Simulation summary

S8 Ti5 [C2/m], (001) in-plane biaxial strain of +2.4% | DFT-PBE | cell volume per atom: 18.9 Å3/atom
NbCrN2 [P-6m2] | DFT-PBE | electronic density of states near the Fermi level (within about 0.2 eV): 0.593 states/eV per atom | average Fermi velocity: 2.191 10⁵ m/s | largest local magnetic moment (spin contribution): 0.724 μB
N1 Ti1, in the unit cell of ScN | MACE-MPA-0 (machine-learned potential) (remark: without LO-TO splitting) | ω_max(Γ): 260 cm-1
Na3LiBrCl3 [Ima2] | DFT-PBE | energy relative to the R3m ordering: 0.771 meV atom⁻¹
α-Mg, +3% (10-10) biaxial strain, out-of-plane dimension fixed | PET-OMAD-S (machine-learned potential) | lowest zone-center optical phonon frequency (negative if imaginary): 115.3 cm-1
cinnabar (HgS) [P3221], -1% biaxial strain in the (0001) plane | PBE+D3(BJ) | lowest zone-center optical phonon frequency (negative if imaginary): 33.66 cm-1
Co1 Ge2 Ni3 Si2 [Pm], -1.5% uniaxial deformation along [010] | DFT-PBEsol | cell volume per atom: 12.3 Å3/atom
Co1 Ni1 Ru1 Si6 [P3m1], shear strain of +5.4% between the [1-100] and [11-20] directions | revPBE | electronic density of states near the Fermi level (within about 0.2 eV): 0.375 states/eV per atom
Cr2 F6 K1 Tl1 [Fm-3m], (001) in-plane biaxial strain of +2% | MACE-MPA-0 (machine-learned potential) (remark: doubtful: this method may have relaxed the cell to another structure than the given one) | strain-induced change in total energy: -17.97 meV atom⁻¹ | avg. in-plane stress (+ = tension): 1.065 GPa
Cu1 Ir1 [C2/m] | SevenNet-l3i5 (machine-learned potential) | lowest zone-center optical phonon frequency (negative if imaginary): -26.02 cm-1
Mo1 S1 Se3 Ti1 [P3m1] | DFT (LDA) (remark: doubtful: it includes the strain energy of another functional's geometry) | enthalpy of formation: -0.96 eV/atom
ferroelectric LiTaO3, (0001) in-plane biaxial strain of -3% | DFT-PBEsol | cell volume per atom: 10.1 Å3/atom; vs expt.: unstrained LiTaO3 (R3c): volume 10.56 Å³/atom (diffraction)